Q: What does PBE give for tetragonal barium magnesium germanide BaMg4Ge2 (P42/mnm)?
A: The average volume per atom is 24.6 Å^3/atom.

Task: estimate the r2SCAN+rVV10 result for monoclinic rubidium palladium antimonide Rb8Pd3Sb8 (C2/m) (NSP calculation).
Answer: average volume per atom 36.3 Å^3/atom

Q: What does r2SCAN+rVV10 give for RbCu2FeS3 (Pmm2)?
A: The average volume per atom is 19.3 Å^3/atom.

Task: estimate the r2SCAN result for monoclinic thallium mercury telluride Tl2Hg3Te4 (C2/c).
Answer: average volume per atom 34.4 Å^3/atom
Experiment gives it a volume of 31.42 Å³/atom (293 K, diffraction).

Q: What does r2SCAN+rVV10 give for CsVF6 (Cmc21)?
A: The average volume per atom is 18.1 Å^3/atom.

Q: What does r2SCAN give for vacancy-ordered double perovskite cesium hexaiodotellurate(IV)?
A: The average volume per atom is 46.9 Å^3/atom.

Task: estimate the r2SCAN result for hexagonal yttrium rhodium boride YRh2B (P6222).
Answer: average volume per atom 15.4 Å^3/atom

Task: estimate the r2SCAN result for tetragonal potassium thallium silver sulfide KTlAg2S2 (P4/nmm).
Answer: average volume per atom 23.6 Å^3/atom

Q: What does r2SCAN+rVV10 give for LiBaAlSb2 (I-4m2)?
A: The average volume per atom is 27.7 Å^3/atom.

Task: estimate the r2SCAN result for triclinic potassium silver fluoride K5Ag3F12 (P-1).
Answer: average volume per atom 16.7 Å^3/atom

Task: estimate the r2SCAN+rVV10 result for orthorhombic barium manganese sulfide Ba2MnS3 (Pnma).
Answer: average volume per atom 26.9 Å^3/atom
Experiment gives it a volume of 27.35 Å³/atom (25 K, diffraction).

Task: estimate the r2SCAN+rVV10 result for monoclinic silver iron fluoride AgFeF5 (C2/c).
Answer: average volume per atom 13.7 Å^3/atom

Q: What does r2SCAN give for trigonal sodium gadolinium tetrafluoride (P3)?
A: The average volume per atom is 12.5 Å^3/atom.

Task: estimate the r2SCAN+U result for trigonal chromium oxide Cr3O8 (P-3).
Answer: average volume per atom 13.9 Å^3/atom

Q: What does PBE give for cubic cadmium fluoride CdF3 (Im-3)?
A: The average volume per atom is 18.7 Å^3/atom.

Q: What does r2SCAN give for tetragonal tetrasodium silicate (I-4)?
A: The average volume per atom is 15.1 Å^3/atom.
Experiment gives Na4SiO4 (P-1) a volume of 12.71 Å³/atom (diffraction).

Task: estimate the r2SCAN result for monoclinic cadmium pyrosulfate (C2).
Answer: average volume per atom 13.9 Å^3/atom

Task: estimate the r2SCAN+rVV10 result for monoclinic Sn(BH4)2 (C2).
Answer: average volume per atom 9.5 Å^3/atom

Task: estimate the r2SCAN result for tetragonal Tc-Mn-Ir compound TcMn6Ir6 (P4/mmm).
Answer: average volume per atom 13.8 Å^3/atom

Task: estimate the PBE result for triclinic YTaSiO6 (P-1).
Answer: average volume per atom 12.4 Å^3/atom

Q: What does r2SCAN give for hexagonal Sr-Ca-La-Os compound Sr3Ca9La6Os2 (P-6m2)?
A: The average volume per atom is 41.9 Å^3/atom.

Task: estimate the HSE06 result for cubic barium cadmium hydride Ba2CdH6 (Fm-3m).
Answer: average volume per atom 15.1 Å^3/atom

Q: What does r2SCAN give for LiVAs (P4/nmm)?
A: The average volume per atom is 16.1 Å^3/atom.

Q: What does r2SCAN give for Mg3Ru8Sn5 (Pm-3m)?
A: The average volume per atom is 15.7 Å^3/atom.